Computed values

- La3Ru2Ge3 [C2/m], -2% biaxial strain in the (010) plane: DFT-r2SCAN volume 22.9 Å³ per atom
- In2SSeTe [Pm]: rev-vdW-DF2 volume 28.9 Å³ per atom
- Cs₂AgSbF₆ [Fm3̄m]: DFT-PBEsol volume 19.5 Å³ per atom
- Ga5Al3P5As3 [Pm]: DFT-PBEsol volume 21.4 Å³ per atom
- dicobalt boride (Co₂B) [I4/mcm], -0.5% uniaxial strain along [110]: DFT-HSE06 (remark: doubtful) volume 8.7 Å³ per atom [experimental value: unstrained Co2B (I4/mcm): volume = 8.85 Å³/atom (diffraction)]
- InTi₃Bi₅ [P6/mmm]: DFT-PBEsol volume 27.1 Å³ per atom
- carbon bisulfide (CS₂) [P4₂/mnm], +0.75% biaxial strain in the (001) plane: PET-OMAD-S+D3(BJ) (machine-learned potential) (remark: doubtful: it relaxed to a cell whose proportions differ from the given one's by over 8%) volume 24.2 Å³ per atom
- Fe₁₄CoCd [Cmmm]: PET-OMat-S (machine-learned potential) volume 12.1 Å³ per atom
- CuPdCo₂O₄ [P2/m]: DFT-r2SCAN volume 10.0 Å³ per atom
- In₂Al₄As₅P [P3m1]: DFT-PBEsol volume 24.1 Å³ per atom
- TaW₆Mo [P4/mmm]: SevenNet-0 (machine-learned potential) volume 16.4 Å³ per atom
- NiPbH6 [R-3m]: PET-OMat-S (machine-learned potential) volume 9.4 Å³ per atom
- Sr2LiAl7 [P-4m2]: MACE-MPA-0 (machine-learned potential) volume 22.2 Å³ per atom
- PtCu [C2], -2.4% biaxial strain in the (100) plane: DFT-PBEsol volume 13.0 Å³ per atom
- ZnCdMnNbO6 [P1], spins alternating (001) planes: DFT-r2SCAN volume 11.3 Å³ per atom
- Ag₇Cd [Fmmm]: rMS-RPBEl volume 17.6 Å³ per atom